We ran PET-OMAD-S (machine-learned potential) on YBiS (space group P4/nmm, no. 129) and found that its G_Hill is 34.46 GPa, its polycrystalline Young's modulus (Hill) is 88.88 GPa, its ω_max(Γ) of the simulation cell is 278.0 cm-1, its isotropic Poisson ratio (VRH) is 0.289, its isotropic aggregate VP is 3.968 km s⁻¹ and its transverse sound velocity vt of the polycrystalline aggregate is 2.160 km s⁻¹.

When LiTiRhSn (space group F-43m) is calculated with LDA, the G_Hill is 69.25 GPa, the polycrystalline Young's modulus (Hill) is 180.3 GPa, the elastic constant C11 is 208.9 GPa, the elastic constant C12 is 122.8 GPa and the elastic constant C44 is 95.21 GPa.

When HfRh₂Al₅ (space group Cm, no. 8) is calculated with PET-OMAD-S (machine-learned potential), the G_Hill is 35.09 GPa, the polycrystalline Young's modulus (Hill) is 96.14 GPa, the isotropic Poisson ratio (VRH) is 0.370, the isotropic aggregate VP is 4.940 km s⁻¹, the transverse sound velocity vt of the polycrystalline aggregate is 2.245 km s⁻¹ and the ΘD (elastic) is 302.3 K.

We ran PET-OMat-S (machine-learned potential) on AgInSn (space group F-43m) and found that its G_Hill is 10.03 GPa, its polycrystalline Young's modulus (Hill) is 28.14 GPa, its elastic constant C11 is 56.38 GPa, its elastic constant C12 is 44.14 GPa, its elastic constant C44 is 13.96 GPa and its isotropic Poisson ratio (VRH) is 0.403.

When Y₂ScInP₄ (space group I4̄m2, no. 119) is calculated with PET-MAD-S 1.6 (machine-learned potential), the G_Hill is 45.78 GPa, the polycrystalline Young's modulus (Hill) is 116.6 GPa, the elastic constant C11 is 191.6 GPa, the elastic constant C12 is 30.50 GPa, the elastic constant C13 is 39.11 GPa and the elastic constant C33 is 171.9 GPa.

We ran r2SCAN on magnesium germanium arsenide (space group I4̄2d, no. 122) (pressurized to 0.5 GPa) and found that its G_Hill is 29.34 GPa, its polycrystalline Young's modulus (Hill) is 76.09 GPa, its elastic constant C11 is 95.15 GPa, its elastic constant C12 is 46.23 GPa and its elastic constant C13 is 51.27 GPa.

We ran SevenNet-l3i5+D3(BJ) (machine-learned potential) on Se₂Br (space group C2/m, no. 12) (same cell size and shape as Se₂Cl) and found that its G_Hill is 9.37 GPa, its polycrystalline Young's modulus (Hill) is 26.80 GPa and its isotropic Poisson ratio (VRH) is 0.430.

We ran EAM (force field) on FePdNi (space group Imm2, no. 44) and found that its G_Hill is 44.85 GPa, its polycrystalline Young's modulus (Hill) is 122.8 GPa, its energy relative to the Amm2 phase is 0.93 meV atom⁻¹, its isotropic Poisson ratio (VRH) is 0.369, its isotropic aggregate VP is 4.721 km s⁻¹ and its transverse sound velocity vt of the polycrystalline aggregate is 2.152 km s⁻¹.

When Ga₆IrTeSe (space group P6̄2c, no. 190) is calculated with PET-MAD-S 1.6 (machine-learned potential), the G_Hill is 16.58 GPa, the polycrystalline Young's modulus (Hill) is 46.09 GPa, the elastic constant C11 is 89.34 GPa, the elastic constant C12 is 72.59 GPa, the elastic constant C13 is 47.96 GPa and the elastic constant C33 is 114.5 GPa.

We ran HSE06 on elpasolite Cs₂KCrF₆ and found that its G_Hill is 18.03 GPa, its polycrystalline Young's modulus (Hill) is 46.27 GPa, its elastic constant C11 is 66.51 GPa, its elastic constant C12 is 20.03 GPa, its elastic constant C44 is 15.21 GPa and its maximum site-projected spin moment is 2.589 μB.

We ran SevenNet-0 (machine-learned potential) on ScTiRu₆B (space group P4/nmm, no. 129) and found that its G_Hill is 17.84 GPa, its polycrystalline Young's modulus (Hill) is 52.09 GPa, its ω_max(Γ) of the simulation cell is 744.7 cm-1, its E − E(F4̄3m ordering) is -39.82 meV atom⁻¹, its isotropic Poisson ratio (VRH) is 0.460 and its isotropic aggregate VP is 5.113 km s⁻¹.

We ran PBEsol on CdAlSbTe (space group R3m) and found that its G_Hill is 20.92 GPa, its polycrystalline Young's modulus (Hill) is 54.67 GPa, its elastic constant C11 is 77.88 GPa, its elastic constant C12 is 32.10 GPa and its elastic constant C13 is 29.11 GPa.

When Ti8Co3Ag (space group P4/mmm) is calculated with EAM (force field), the G_Hill is 35.82 GPa, the polycrystalline Young's modulus (Hill) is 97.36 GPa, the elastic constant C11 is 147.2 GPa, the elastic constant C12 is 80.00 GPa, the elastic constant C13 is 113.6 GPa and the elastic constant C33 is 138.1 GPa.

We ran SevenNet-l3i5 (machine-learned potential) on SrLaZn₂Si₂ (space group Pmma, no. 51) and found that its G_Hill is 27.17 GPa, its polycrystalline Young's modulus (Hill) is 70.67 GPa, its isotropic Poisson ratio (VRH) is 0.301, its isotropic aggregate VP is 4.394 km s⁻¹, its transverse sound velocity vt of the polycrystalline aggregate is 2.346 km s⁻¹ and its ΘD (elastic) is 273.6 K.

When chalcopyrite cadmium germanium arsenide is calculated with PBEsol, the G_Hill is 28.71 GPa, the polycrystalline Young's modulus (Hill) is 74.41 GPa, the elastic constant C11 is 89.05 GPa, the elastic constant C12 is 47.60 GPa, the elastic constant C13 is 48.52 GPa and the elastic constant C33 is 80.13 GPa. In experiments on it, the shear modulus is 29.5 GPa, the Young's modulus is 76.2 GPa, the C11 is 94.5 GPa (chalcopyrite, single crystal, 290 K, ultrasonic wave velocity), the C12 is 60.5 GPa (single crystal), the C13 is 59.6 GPa (single crystal) and the C33 is 86.6 GPa (single crystal).

When Mg6S2SeTe3 (space group P3m1) is calculated with PET-OMat-S (machine-learned potential), the G_Hill is 13.86 GPa, the polycrystalline Young's modulus (Hill) is 37.25 GPa, the elastic constant C11 is 61.91 GPa, the elastic constant C12 is 29.41 GPa, the elastic constant C13 is 25.63 GPa and the elastic constant C33 is 72.20 GPa.

We ran PET-MAD-S 1.6+D3(BJ) (machine-learned potential) on IBrCl₂ (space group P1̄, no. 2) and found that its G_Hill is 4.60 GPa, its polycrystalline Young's modulus (Hill) is 11.93 GPa and its isotropic Poisson ratio (VRH) is 0.296.

When GaInAl₂N₄ (space group C2/m, no. 12) (same cell size and shape as ScInAl₂N₄) is calculated with PBEsol, the G_Hill is 121.6 GPa, the polycrystalline Young's modulus (Hill) is 300.0 GPa, the isotropic Poisson ratio (VRH) is 0.234, the isotropic aggregate VP is 7.598 km s⁻¹ and the transverse sound velocity vt of the polycrystalline aggregate is 4.478 km s⁻¹.

We ran PBEsol on YbHg2P2 (space group P-3m1) and found that its G_Hill is 25.08 GPa, its polycrystalline Young's modulus (Hill) is 66.93 GPa, its elastic constant C12 is 51.78 GPa, its elastic constant C13 is 43.36 GPa, its elastic constant C33 is 96.35 GPa and its elastic constant C44 is 16.82 GPa.

We ran PET-MAD-S 1.6+D3(BJ) (machine-learned potential) on LuSbO₄ (space group I4₁/amd, no. 141) (same cell size and shape as LuVO₄) and found that its G_Hill is 55.20 GPa, its polycrystalline Young's modulus (Hill) is 152.7 GPa, its elastic constant C11 is 350.1 GPa, its elastic constant C12 is 97.44 GPa, its elastic constant C13 is 163.8 GPa and its elastic constant C33 is 456.0 GPa.

We ran r2SCAN on TaWV₂C₄ (space group C2/m, no. 12) and found that its G_Hill is 211.8 GPa, its polycrystalline Young's modulus (Hill) is 522.1 GPa, its isotropic Poisson ratio (VRH) is 0.232, its isotropic aggregate VP is 7.499 km s⁻¹, its transverse sound velocity vt of the polycrystalline aggregate is 4.428 km s⁻¹ and its ΘD (elastic) is 680.5 K.

When ordered Mg₀.₂Cd₀.₈Se (space group I4̄, no. 82) is calculated with r2SCAN, the G_Hill is 15.78 GPa, the polycrystalline Young's modulus (Hill) is 42.95 GPa, the elastic constant C11 is 68.58 GPa, the elastic constant C12 is 40.56 GPa and the elastic constant C13 is 45.76 GPa.

We ran PET-OMat-S (machine-learned potential) on Cs₂CeBr₆ (space group P3̄m1, no. 164) (same cell size and shape as Cs₂CeCl₆) and found that its G_Hill is 8.00 GPa, its polycrystalline Young's modulus (Hill) is 21.20 GPa, its elastic constant C11 is 35.02 GPa, its elastic constant C12 is 16.15 GPa, its elastic constant C13 is 12.23 GPa and its elastic constant C33 is 30.83 GPa.

When aluminum niobate (space group Cmcm, no. 63) is calculated with SevenNet-l3i5 (machine-learned potential), the G_Hill is 40.30 GPa, the polycrystalline Young's modulus (Hill) is 105.1 GPa, the isotropic Poisson ratio (VRH) is 0.304, the isotropic aggregate VP is 5.884 km s⁻¹, the transverse sound velocity vt of the polycrystalline aggregate is 3.123 km s⁻¹ and the ΘD (elastic) is 449.9 K.

When Rb2Pb3Te5 (space group C2/m) (on the lattice of Rb2Ge3Te5) is calculated with PET-MAD-S 1.6 (machine-learned potential), the G_Hill is 6.72 GPa, the polycrystalline Young's modulus (Hill) is 18.39 GPa, the isotropic Poisson ratio (VRH) is 0.369, the isotropic aggregate VP is 2.228 km s⁻¹, the transverse sound velocity vt of the polycrystalline aggregate is 1.014 km s⁻¹ and the ΘD (elastic) is 102.7 K.

We ran PET-OMat-S (machine-learned potential) on Ni3Au2Ga (space group Cmmm) and found that its G_Hill is 45.46 GPa, its polycrystalline Young's modulus (Hill) is 124.6 GPa, its isotropic Poisson ratio (VRH) is 0.370, its isotropic aggregate VP is 4.124 km s⁻¹, its transverse sound velocity vt of the polycrystalline aggregate is 1.873 km s⁻¹ and its ΘD (elastic) is 263.0 K.

When Rb₄BeAsP (space group R3m, no. 160) is calculated with PET-OMAD-S (machine-learned potential), the G_Hill is 6.75 GPa, the polycrystalline Young's modulus (Hill) is 17.70 GPa, the elastic constant C11 is 26.76 GPa, the elastic constant C12 is 11.51 GPa, the elastic constant C13 is 6.98 GPa and the elastic constant C33 is 36.41 GPa.

We ran MACE-MPA-0 (machine-learned potential) on ScPtAuAl (space group F4̄3m, no. 216) and found that its G_Hill is 13.35 GPa, its polycrystalline Young's modulus (Hill) is 38.74 GPa, its elastic constant C11 is 140.0 GPa, its elastic constant C12 is 126.9 GPa, its elastic constant C44 is 21.47 GPa and its isotropic Poisson ratio (VRH) is 0.451.

We ran PET-OMat-S (machine-learned potential) on Sc5YGaN7 (space group R3m) and found that its G_Hill is 106.6 GPa, its polycrystalline Young's modulus (Hill) is 268.2 GPa, its elastic constant C11 is 360.4 GPa, its elastic constant C12 is 111.8 GPa, its elastic constant C13 is 83.81 GPa and its elastic constant C33 is 382.9 GPa.

When SrIn₂CdCl₆ (space group R3, no. 146) is calculated with PET-OMAD-S (machine-learned potential), the G_Hill is 5.68 GPa, the polycrystalline Young's modulus (Hill) is 15.72 GPa, the elastic constant C11 is 39.21 GPa, the elastic constant C12 is 29.17 GPa, the elastic constant C13 is 18.68 GPa and the elastic constant C33 is 19.04 GPa.

When MgBi2O6 (space group P-31m) is calculated with r2SCAN, the G_Hill is 51.81 GPa, the polycrystalline Young's modulus (Hill) is 134.3 GPa, the elastic constant C11 is 227.8 GPa, the elastic constant C12 is 119.5 GPa and the elastic constant C13 is 63.37 GPa.

We ran PET-OMat-S (machine-learned potential) on Co2MnGa (space group P4/mmm) (P4/mmm order with 67% unlike pairs) and found that its G_Hill is 87.18 GPa, its polycrystalline Young's modulus (Hill) is 224.9 GPa, its ω_max(Γ) of the simulation cell is 291.4 cm-1, its E − E(Fm3̄m ordering) is 38.10 meV atom⁻¹, its isotropic Poisson ratio (VRH) is 0.290 and its isotropic aggregate VP is 5.851 km s⁻¹.